First-principles data

Compound, Symmetry, System, lab value, Method, Remark, Bulk modulus [GPa]
In3NPAs, "P3m1, No. 156", -, -, LDA, -, 76
MnTiPb2O6, "P4/mmm, No. 123", -, -, MACE-MPA-0 (machine-learned potential), -, 160
cubic perovskite ZrPbO3, -, -, "ZrPbO3 (orthorhombic perovskite, Pbam): bulk modulus 154 GPa", PBE, -, 156
MgGeAs2, "Pna2_1, No. 33", -, -, PET-OMat-S (machine-learned potential), -, 51
TaYC2, "R-3m, No. 166", -, -, PET-MAD-S 1.6 (machine-learned potential), -, 188
TiCaO3, "Pm-3m, No. 221", lattice fixed to that of PbTiO3, "TiCaO3 (perovskite, Pnma): bulk modulus 177 GPa (isotropic aggregate)", LDA, -, 155
CrSi2, "P6_422, No. 181", -, bulk modulus 172 GPa (single crystal), PBE, -, 196
B2 AlCo, "Pm-3m, No. 221", -, bulk modulus 162 GPa, EAM (force field), -, 131
Zr5C3Si2, R-3m, -, -, LDA, -, 178
t-ZrO2, -, -, "ZrO2 (ZrO2 type, 7-coordinated, P21/c): bulk modulus 210 GPa", PET-OMat-S (machine-learned potential), -, 169
VScCl8, "P2, No. 3", -, -, SevenNet-l3i5+D3(BJ) (machine-learned potential), -, 11
Hf4PtZn, C2/m, -, -, SevenNet-l3i5 (machine-learned potential), -, 132
TaMoC2, P4/mmm, on the lattice of TaNbC2, -, PBEsol, -, 298
CdAs, "Pbca, No. 61", -, -, PET-OMAD-S (machine-learned potential), -, 57
zinc-blende GaP, "F-43m, No. 216", -, bulk modulus 88.7 GPa, RPBE+D3, -, 81
MoZrCN, "P3m1, No. 156", -, -, PET-MAD-S 1.6 (machine-learned potential), -, 244
MgGd, Pm-3m, on the lattice of MgSc, -, MACE-MPA-0 (machine-learned potential), -, 72
Mo3CrN4, P-3m1, -, -, PBEsol, -, 380
HgCd2STe2, "P3m1, No. 156", -, -, PET-MAD-S 1.6 (machine-learned potential), -, 43
Cd2CaAs2, "P-3m1, No. 164", -, -, PBE, -, 50
SbTaBr8, P2/m, -, -, SevenNet-0+D3(BJ) (machine-learned potential), -, 15
Co2ZrWO8, Amm2, -, -, PET-OMat-S (machine-learned potential), not the ground state, 49
ZnSr3O4, "Pm-3m, No. 221", -, -, PBEsol, -, 101
KLaSn2O6, P4/mmm, -, -, PBEsol, -, 157
TaSi4C5, "R3m, No. 160", -, -, PET-OMAD-S (machine-learned potential), -, 209
cubic perovskite RuBaO3, -, -, -, LDA, doubtful, 203
PbSi2N4, "Pm, No. 6", -, -, GFN1-xTB (tight binding), -, 123
L12 Au3Ni, -, -, -, PBE, -, 145
GaAlN2, "P4/mmm, No. 123", -, -, SevenNet-l3i5 (machine-learned potential), -, 247
CsGeI3, "R3m, No. 160", -, -, PBEsol, -, 17
ZnCuIn4O8, F-43m, -, -, MACE-MPA-0 (machine-learned potential), -, 122
trigonal Mg3As2, -, -, -, PBEsol, -, 57